First-principles data

gaseous ZrCl2(OEt)⁻, singlet, anion of: dichloro(ethoxo)zirconium by B2GP-PLYP-D3(BJ)//ωB97X-D3(BJ) -> triplet energy relative to the singlet (without ZPE) 0.33 eV
amorphous Si3N4 with 4.3 NH2 and 4.3 NH per nm², reaction N-H* + MoCl5 → N-MoCl4* + HCl at a full inhibitor layer of octylphosphonic acid (bound by OctPO3H2 + NH2* → PC8H18O3* + NH3; 4.3 per nm²), less one molecule per cell,, 1.16 nm² cell by rev-vdW-DF2//r²SCAN+rVV10 (remark: not checked against measurements; a higher saddle may lie on the way; from a constrained structure, not a true saddle; its edge-sharing tetrahedra may be unusually reactive; one patch of a glass that a learned potential made; the reference layer relaxed to a lower form; the slab has a lower form) -> energy of the transition state with respect to the separated reactants 3.05 eV, E_TS − E_IS, with the adsorbed state as initial state (IS) 3.51 eV, ΔE_TS, inhibited minus uninhibited surface, each at its best site 3.89 eV
iPrOH adsorbed on bare TiN(111), ending in Ti, coverage 1.08 per nm², reacted: split into C3H7O (on Ti) and H (on Ti), 1 O-H bond opened by vdW-DF2 (remark: the same calculation in r2SCAN+rVV10 missed its lab check; other products may be lower) -> adsorption energy of the reacted state relative to the gas-phase molecule (negative if exothermic) -4.27 eV
oxygen vacancy in amorphous In–Ga–Zn–O (In:Ga:Zn = 1:1:2), E_F = E_CBM, μ = ½E(O2) by HSE06 (relaxed in HSE06) (remark: a learned potential made the glass; not checked against measurements; some of its traps are shallow in r2SCAN, and may ionise in a larger cell) -> standard deviation of the formation energy over sites, charge state 0 0.41 eV
Si3Ge (P-4m2) at a substitutional Ga doping level of 1.5×10²¹/cm³ (12.5% of Ge positions), ordered-alloy model without spin-orbit coupling, periodic arrangement of neutral dopant atoms, undoped bulk r2SCAN cell dimensions by TASK on r²SCAN geometries (remark: the same calculation in HSE06 missed its lab check) -> optical effective mass along c of the undoped host in the rigid-band approximation at the same hole concentration 0.344 m₀, hole optical effective mass perpendicular to c from the rigid bands of the pristine host at equal carrier density 0.343 m₀
Al in place of Zn at the 180° domain wall on (10-10) in wurtzite ZnO, the zigzag inversion boundary IDB*, charge +1, one defect per 101 Å² of wall by r²SCAN on r²SCAN+rVV10 geometries (remark: not checked against measurements; uncorrected for its images' field, which can attract the wall) -> defect binding energy at the domain wall, where positive values favour binding 0.118 eV, absolute energy difference between the two domains 0.000 eV
2-atom Mo nucleus on low-cristobalite SiO2(101) covered with 4.9 Si-CH3 moieties per nm², most stable configuration found, no reaction with the surface by r²SCAN+rVV10 (remark: this method missed its lab check; rests on an intact structure that is metastable against reacting with the surface) -> island binding energy per atom with respect to well-separated adatoms (> 0 if bound) 1.29 eV, E_(N−1) + E_1 − E_N (adsorbed clusters and isolated adatom) 2.59 eV, energy per atom relative to the bulk metal 4.45 eV, E_b = (E_slab + n E_atom − E_cluster/slab)/n 1.54 eV
Al(CH3CH(CH2)CH3)3F* → Al(CH3CH(CH2)CH3)2F* + CH3CH(CH2)CH3* on the Al/Ir-terminated IrAl(110) surface by r²SCAN+rVV10//rev-vdW-DF2 (remark: the same calculation in rev-vdW-DF2 missed its lab check; a bond is so stretched that an adsorbate may be little more than its pieces; the barrier may be far too high, as the path may not begin at the reactant's lowest pose; the path may not begin at the reactant's pose) -> reaction barrier measured from the adsorbed reactant 0.85 eV
α-AlF3 (R-3c), Cl substitutional on F by DD-RSH-CAM (remark: the host's gap may be too wide) -> charge-state transition level (+/0) referenced to the VBM 5.34 eV, charge-state transition level (+/0) under the CBM 10.18 eV
GaN, complex formed by a vacancy on the N sublattice and a Li substitutional on Ga, lowest-energy configuration for each charge state by hybrid DFT (HSE06) (remark: not checked against measurements) -> relaxation volume ΔV_rel of the +1 charge state, Fermi energy at the valence band edge 8.4 Å³, V_rel (q = +1, E_F = CBM) 14.5 Å³, sensitivity of the defect formation energy to biaxial tensile strain in the (001) plane, charge state +1, electron chemical potential at the VBM -195 meV/%, dE_f/dε for uniaxial stress ∥ [100] (ε > 0 in tension, q = +1, E_F = E_VBM, min. over orientations) -76 meV/%, max. dE_f/dε over orientations (uniaxial stress ∥ [100], tensile ε > 0, q = +1, E_F = E_VBM) -61 meV/%
dimerized Si0.5Ge0.5(100)-(2×1) with all dimer atoms singly capped by hydrogen, etch step (*Ge)2Si(OH)2 + H2O(g) + H2O(g) → (*Ge)Si(OH)3 + *GeH + H2O(g) (H2O breaking the Si-Ge back bond, with a second H2O as the proton's relay; once the site has reacted with 1 H2O), at the Si atom initially bonded to two O (1.64, 1.65 Å) and two Ge (2.38, 2.39 Å), 2.38 Å bond cleaved, 1.22 nm² surface cell by RPBE//r²SCAN+rVV10 (remark: not checked against measurements; one random arrangement of the alloy) -> E(slab with both reactants co-adsorbed) − E(slab) − ΣE(isolated molecules) -0.47 eV, ΔE_rxn with reactants and products at infinite separation -0.24 eV, relative energy of the adsorbed product state (separated reactants = 0) -0.19 eV, energy required to desorb the volatile reaction product -0.05 eV
4-layer stack of H-MoTe2 in AbA BaB AcA CaC stacking, anion positions in capital letters, lowest atomic plane first by r²SCAN+rVV10 (remark: not checked against measurements) -> fraction of the CBM state localized on layer 1 from the bottom 23 %, fraction of the CBM state localized on layer 2 from the bottom 43 %, fraction of the CBM state localized on layer 3 from the bottom 25 %, fraction of the CBM state localized on layer 4 from the bottom 9 %
Ge (Fd-3m), coherent (111) twin boundary, n = 10×10²⁰ cm⁻³ by DFT (r2SCAN) -> normal displacement across the fault (positive for expansion) 0.00 Å
amorphous indium gallium zinc oxide with an atomic ratio of In:Ga:Zn = 3:1:1, Zn atom (bonded to 4 O; 3.48 Å from the defect) at an O vacancy holding one H (charge +1; as H on metal; the missing O was bonded to 1 In and 3 Zn; nearest metals In at 2.0 Å, Zn at 2.1 Å, Zn at 2.2 Å, Zn at 2.7 Å and Zn at 3.2 Å) by DFT (r2SCAN) (remark: not checked against measurements; a learned potential made the glass; without the cell's charged background, about 0.2 eV higher per unit of positive charge; with the core hole its sign may differ) -> initial-state contribution to the Zn 1s binding energy shift from the average over Zn atoms in the defect-free film 0.33 eV, initial-state zinc 1s core-electron binding energy minus that of the same atom without the defect 0.43 eV
isolated neutral Al–Sr atom pair, head-on impact, CM-frame energies, lowest electronic state obtained by scalar-relativistic Hartree-Fock (remark: not checked against measurements) -> distance of closest approach at 1 eV 2.460 Å, distance of closest approach at 3 eV 2.143 Å, distance of closest approach at 10 eV 1.730 Å, distance of closest approach at 30 eV 1.378 Å, distance of closest approach at 100 eV 1.031 Å, distance of closest approach at 300 eV 0.736 Å
amorphous indium gallium zinc oxide with an atomic ratio of In:Ga:Zn = 2:1:2, O atom (bonded to 2 In, 1 Ga and 1 Zn; to 1 In, 1 Ga and 1 Zn without the defect; 3.25 Å from the defect) at interstitial H (charge +1; as a hydroxyl; nearest metals Ga at 2.3 Å, Ga at 2.3 Å, Zn at 2.7 Å, In at 2.8 Å and Zn at 3.0 Å) by HSE06 on r²SCAN geometries (remark: such values missed their lab check; a learned potential made the glass) -> C_Q (e²qQ/h) of ¹⁷O 3.07 MHz
beta-Ga2O3 (C2/m), complex formed by a vacancy on the Ga sublattice and a Mg substitutional on Ga, in the most stable geometry along its diffusion pathway by DFT (r2SCAN) (remark: the pair may not be bound; a rival form or path lies close; not checked against measurements) -> lowest principal elastic dipole moment at charge -4 and E_F = E_v (positive sign: defect expands the lattice) 0.1 eV, intermediate principal value of the elastic dipole tensor (positive = expansive) for charge state -4, Fermi level at the VBM 10.5 eV, maximum eigenvalue of the elastic dipole tensor P_ij for q = -4 and E_F = E_VBM (positive = expansive) 14.3 eV
aqueous conversion of [CeF3(H2O)3] (distorted octahedral, doublet) to [CeF3(H2O)4] (pentagonal bipyramidal, doublet), balanced with H2O(l) by r²SCAN-D4/SMD//B3LYP-D4 with no outer waters (remark: not checked against measurements; Ce's f orbital was held fixed, which can move it by several kJ/mol) -> Gibbs energy change under standard-state conditions at 25 °C 1.9 kJ/mol
Al(C2H5NO2)(OH)(H2O)4²⁺ (aq), octahedral, singlet, ligand bound by 1 carboxyl O, protonated at amine N; ligand, in any protonation state: glycinate by ωB97M-V/SMD//B3LYP-D4 with 12 explicit outer waters -> total IAO charge of the explicit outer hydration shell 0.49 e
wurtzite ZnO alloyed with Be at 25% of the cation sites, (0001) film, biaxial strain ε = -1%, one Zn36Be12O48 quasirandom cell, no domain walls by DFT-PBEsol (remark: the same calculation in r2SCAN+rVV10 missed its lab check) -> d33,f (clamped film, out-of-plane) 3.36 pm/V
H2O adsorbed on bare amorphous Al2O3, coverage 0.90 per nm², intact by HSE06-D3//r²SCAN+rVV10 (remark: not checked against measurements; one small patch, and a learned potential made the glass; at best metastable, as a reacted form is lower in r2SCAN+rVV10) -> binding energy to the surface (negative if bound) -1.24 eV
Pd2Si (P-62m), Pd antisite on the Si site, 1-fold Wyckoff position with -62m site symmetry by PBEsol + dilute-defect thermodynamics (remark: not checked against measurements; the crystal distorts easily, so it may depend on the cell) -> apparent activation energy of defect formation at 300 °C in the perfectly stoichiometric compound 3.63 eV, effective formation energy at 300 °C with 0.2 at.% excess Pd 1.86 eV, effective formation energy at 300 °C with 0.2 at.% excess Si 4.83 eV
PtHg4 (Im-3m) by DFT (r2SCAN) -> lattice parameter along the a axis 6.285 Å [measured: a = 6.2 Å (diffraction)]
Al3Sc (Pm-3m), interstitial Ar diffusion, in its equilibrium configuration Ar kicks out a host Al atom and occupies its site by RPBE + harmonic transition-state theory on rescaled r²SCAN geometries and vibrations (remark: not checked against measurements; the small cell strains the interstitial, raising its energy; most of the impurity would be trapped at vacancies, so a measured diffusivity would be lower) -> log₁₀[D(100 °C)/(m² s⁻¹)] -32.9, log₁₀[D(400 °C)/(m² s⁻¹)] -21.3, log₁₀[D(800 °C)/(m² s⁻¹)] -16.0, diffusion E_a (local Arrhenius slope, 400 °C) 1.92 eV, log₁₀ of the diffusivity prefactor in m²/s at 400 °C -7.0